DFT results

V4MoMn [#123] by DFT-r2SCAN => formation energy -0.10 eV per atom
Li2TaNbO6 [#146], Li-on-Ta antisite defect by the study of a defect (r²SCAN, against HSE06's band edges) => defect's formation energy in mid-gap, under the growth that favours it 2.91 eV
BaAlO(BO3) [P21/c] by DFT-r2SCAN => binding energy of a hydrogen-like donor 102.2 meV, orbital radius of a hydrogen-like donor 7.3 Å, static permittivity that screens a point charge 10.4
KNaTe [Pnma] by DFT-HSE06 => volume 34.2 Å³ per atom [measured: volume 33.78 Å³/atom (diffraction)]